DFT results

| Crystal | Space group | System | Theory | Remark | Result | experiment |
|---|---|---|---|---|---|---|
| Hf3 N8 Si3 | No. 44 | cell parameters taken from Ge₃Si₃N₈ | PBE | - | calculated smallest direct gap 1.338 eV | - |
| S1 Se1 Zn2 | No. 156 | - | HSE06@PBE | - | calculated band gap 2.42 eV | - |
| Ga4 S1 Se3 | No. 156 | - | r2SCAN+D4 | - | volume 23.8 Å³/atom | - |
| Hf1 S1 Se1 | No. 156 | - | PBE+D3(BJ) | - | lattice constant a 3.656 Å; lattice constant c 5.925 Å; density 7.011 g/cm³; mean distance to the nearest neighbour 2.579 Å; shortest distance from Hf to its first shell of neighbours 2.534 Å; longest distance from Hf to its first shell of neighbours 2.668 Å | - |
| Cl6 Ir1 Ru1 | - | ultrathin sheet | PW91 | - | net moment 0.12 μB/atom | - |
| rock-salt YN | - | (001) plane strained biaxially by -1.6% | r2SCAN | - | energy relative to the unstrained cell 9.698 meV/atom; mean in-plane stress, positive in tension -6.675 GPa | - |
| Ga1 In1 S1 Se1 | No. 160 | (0001) plane strained biaxially by -1.6% | PBE+D3 | - | energy relative to the unstrained cell 4.271 meV/atom; mean in-plane stress, positive in tension -1.700 GPa | - |
| Ge1 S2 Sn1 | No. 26 | - | PBE0@PBE | - | calculated smallest direct gap 2.155 eV | - |
| ferroelectric orthorhombic ZrO₂ | - | -3.6% biaxial strain in (100), no Poisson relaxation | PBE | - | mean distance to the nearest neighbour 2.043 Å; shortest distance from Zr to its first shell of neighbours 2.010 Å; longest distance from Zr to its first shell of neighbours 2.203 Å | - |
| Cd2 Hg1 Mg1 Te4 | No. 6 | - | PBEsol | - | lattice constant a 6.464 Å; lattice constant b 4.598 Å; lattice constant c 9.179 Å; density 5.845 g/cm³; mean distance to the nearest neighbour 2.800 Å; β of the conventional cell 90.00 ° | - |
| Co1 Ni1 Ru1 Si6 | No. 107 | - | PBEsol | - | density of states within about 0.2 eV of the Fermi level 0.367 states/eV per atom | - |
| Ag1 Br1 Cl1 Li1 | No. 123 | - | PBEsol | - | elastic constant C13 32.47 GPa; elastic constant C33 74.37 GPa; elastic constant C44 10.80 GPa | - |
| Ge1 O8 Si3 | No. 5 | - | rigid-ion Morse (force field) | - | volume 14.5 Å³/atom | - |
| C2 Ge1 Si1 | No. 187 | (0001) plane strained biaxially by +0.75% | PBE+D3(BJ) | - | strain normal to the (0001) plane 0.007 % | - |
| O6 Rb2 S1 Se1 Zn1 | No. 166 | - | SevenNet-0 (machine-learned potential) | - | shear modulus (Hill average) 7.36 GPa; Young's modulus (Hill average) 20.91 GPa; elastic constant C11 74.00 GPa; elastic constant C12 65.91 GPa; elastic constant C13 19.24 GPa; elastic constant C33 59.24 GPa | - |
| Hg1 Se2 Zn1 | No. 156 | uniaxially strained by -1% along [0001] | Stillinger-Weber (force field) | - | volume 25.2 Å³/atom | - |
| Cl4 Hf1 | No. 13 | - | rev-vdW-DF2 | without LO-TO splitting | top optical phonon 385 cm-1 | - |
| Ba2 Hf1 P4 Zr1 | No. 99 | (001) plane strained biaxially by -1% | PET-OMAD-S (machine-learned potential) | - | energy relative to the unstrained cell 2.361 meV/atom; mean in-plane stress, positive in tension -1.395 GPa | - |
| VMoN2 | P-6m2 | -1.5% biaxial strain in the (0001) plane, other dimensions held | PBEsol | - | density of states within about 0.2 eV of the Fermi level 0.482 states/eV per atom; energy relative to the unstrained cell 11.03 meV/atom; mean in-plane stress, positive in tension -13.11 GPa | - |
| Nb2 O6 Pb1 Sr1 | No. 121 | - | RPBE | doubtful: it includes the strain energy of another functional's geometry | energy of formation -2.23 eV/atom | - |
| MoTe2 | - | sheet, -1.5% biaxial strain in its plane | PBEsol | - | work function 4.44 eV | - |
| wurtzite GaAs | No. 186 | - | SevenNet-l3i5+D3(BJ) (machine-learned potential) | - | volume 22.9 Å³/atom | GaAs (F-43m): volume = 22.59 Å³/atom (diffraction) |
| fluorite-type CoSi₂ | - | uniaxially strained by -1.2% along [111] | GFN1-xTB (tight binding) | without LO-TO splitting | top optical phonon 343 cm-1 | - |
| AuCu3-type YIn3 | Pm-3m | - | optB88-vdW | - | bulk modulus 55 GPa | - |
| NaLiTa2O6 | R32 | - | PBEsol | - | energy of formation -2.72 eV/atom | - |
| Ge1 La1 Pt1 | No. 109 | - | r2SCAN | - | density of states within about 0.2 eV of the Fermi level 0.564 states/eV per atom | - |
| Al1 P4 Sc2 Y1 | No. 47 | P = 5 GPa | MACE-MPA-0 (machine-learned potential) | - | volume 18.4 Å³/atom | - |
| Al1 Cu1 Mn2 | No. 47 | - | PBEsol | - | volume 12.4 Å³/atom | - |
| Mo1 Se8 Ta1 W2 | No. 156 | - | PBE+D3(BJ) | - | volume 20.2 Å³/atom | - |
| C15 TaV₂ | - | uniaxially strained by +0.8% along [111] | PET-OMat-S (machine-learned potential) | - | volume 15.2 Å³/atom | unstrained TaV2 (Fd-3m): volume = 15.29 Å³/atom (diffraction) |
| Cr1 F6 Nb1 | No. 139 | (001) plane strained biaxially by +4.5% | MACE-MPA-0+D3(BJ) (machine-learned potential) | - | energy relative to the unstrained cell 10.73 meV/atom; mean in-plane stress, positive in tension 2.460 GPa | - |
| anatase TiO₂ | No. 141 | - | LDA | - | calculated band gap 2.03 eV | band gap = 3.2 eV (anatase, bulk value) |